Simulation summary

| crystal | space group | method | v_L (polycrystal) [km s⁻¹] | aggregate shear-wave velocity V_S [km s⁻¹] | Debye characteristic temperature from elastic data [K] | lab value |
|---|---|---|---|---|---|---|
| rock-salt sodium bromide | - | PET-MAD-S 1.6 (machine-learned potential) | 3.538 | 2.051 | 227.7 | longitudinal speed of sound 3.357 km/s (rock salt, 298 K, Hill average of single-crystal elastic constants, ultrasonic pulse), transverse speed of sound 1.912 km/s (rock salt, 300 K, Hill average of single-crystal elastic constants, ultrasonic pulse), Debye temperature 224.6 K (from elastic constants, ultrasonic elastic constants at low temperature) |
| triclinic CdZn₃Be₂Te₆ | P1, No. 1 | DFT-PBEsol | 3.891 | 2.133 | 236.9 | - |
| A15 AuTa₃ | - | DFT-PBE | 4.160 | 2.019 | 258.0 | - |
| monoclinic GaIn₃N₃As | Cm, No. 8 | GFN1-xTB (tight binding) | 3.718 | 1.532 | 196.9 | - |
| trigonal Al₃Ga₃As₂PSb₃ | P31m, No. 157 | DFT-PBE | 4.807 | 2.782 | 309.8 | - |
| monoclinic Ga₃Al₃P₂As₃Sb | Cm, No. 8 | GFN1-xTB (tight binding) | 4.941 | 2.619 | 306.2 | - |
| monoclinic GaAl₅In₂As₅N₃ | Pm, No. 6 | PET-MAD-S 1.6 (machine-learned potential) | 5.658 | 3.160 | 396.4 | - |
| Al4As3P | P-43m | GFN1-xTB (tight binding) | 5.579 | 2.947 | 352.5 | - |
| Sn6Ge8Si5C | Pm | SevenNet-0 (machine-learned potential) | 4.044 | 1.922 | 221.4 | - |
| tetragonal Bi₃Ga₄Sb | I4mm, No. 107 | DFT-PBE | 2.498 | 1.210 | 134.7 | - |
| C | Fd-3m | DFT-r2SCAN | 18.29 | 12.46 | 2271 | longitudinal speed of sound 18 km/s (diamond, 293 K), transverse speed of sound 12300 m/s, or 12.3 km/s (diamond), Debye temperature 1850 K (diamond, 300 K, calorimetric) |
| monoclinic Al₄Ga₂AsP₂Sb₃ | Pm, No. 6 | PET-OMat-S (machine-learned potential) | 5.016 | 2.871 | 321.6 | - |